Q: What does GW (G0W0@r²SCAN) give for ScGeTe3 (space group P-31m)?
A: The calculated band-gap energy is 1.31 eV.

Task: estimate the vdW-DF2 result for Zn2SeTe (space group P4/mmm).
Answer: formation energy from the elements -0.33 eV per atom

Task: estimate the HSE03 result for Ag2CuRu (space group P4mm) (remark: without LO-TO splitting).
Answer: ω_max(Γ) 211 1/cm

Q: What does SevenNet-0 (machine-learned potential) give for BaCuZnSn (space group R3m) (lattice fixed to that of BaCuZnAl)?
A: The lowest zone-center optical phonon frequency (negative if imaginary) is 69.34 1/cm.

Task: estimate the DFT (PBEsol) result for NbPt2Zn3 (space group P4/mmm).
Answer: incompressibility 184 GPa

Q: What does OFR2 give for Ca3W2N6 (space group I4/mmm)?
A: The average DOS within approximately ±0.4 eV of the Fermi level is 0.091 states/eV per atom.

As measured, unstrained La2O2Te (I4/mmm) has a volume of 22.26 Å³/atom (diffraction).
Task: estimate the DFT (r2SCAN) result for La2O2Te (space group I4/mmm) (+1.5% uniaxial strain along [110]).
Answer: V/N 22.6 Å^3/atom

Q: What does DD-r²SCANH give for ScGaAlN3 (space group Imm2) (under 2.5 GPa)?
A: The calculated band-gap energy is 3.21 eV.

Q: What does HSEsol give for Cs2K2ZnP2 (space group R-3m) (+1.5% (11-20) biaxial strain, out-of-plane dimension fixed)?
A: The calculated smallest direct gap is 1.691 eV.

Q: What does TM give for LaTlOSe2 (space group Aem2)?
A: The V/N is 23.3 Å^3/atom.

Q: What does DFT (PBEsol) give for Hf2ZrTaSi2 (space group Fmm2)?
A: The V/N is 17.6 Å^3/atom.

Q: What does hybrid DFT (HSE06) give for YLuNbAsO8 (space group I-4m2)?
A: The calculated smallest direct gap is 5.852 eV.

Experimentally, unstrained Na (Im-3m) has a resistivity of 4.27 μΩ cm (273 K, given as conductivity), a resistivity of 4.2 μΩ cm (DC) and an electron–phonon coupling constant of 0.16 (empirical, from tunnelling, Tc and specific heat).
Task: estimate the DFT (PBEsol) result for Na (space group Im-3m) (-2.25% biaxial strain in the (111) plane, other dimensions held).
Answer: ρ_ab (phonon-limited, 300 K) 2.993 micro-ohm cm, phonon-induced electrical resistivity in the c direction at 300 K 3.146 micro-ohm cm, electron-phonon mass enhancement parameter λ 0.172 and electron MFP at 300 K 44.49 nm

Q: What does DFT (r2SCAN) give for cesium tellurite (Cs2TeO3) (space group P321)?
A: The formation energy from the elements is -1.62 eV per atom.

Task: estimate the LMBJ result for half-Heusler ScRhTe (under biaxial strain of +0.75% in the (001) plane).
Answer: calculated smallest direct gap 0.995 eV

Q: What does DFT (PBEsol) give for La2RuP (space group Amm2) (remark: doubtful)?
A: The electron-phonon mass enhancement parameter λ is 1.595 and the electron MFP at 300 K is 1.363 nm.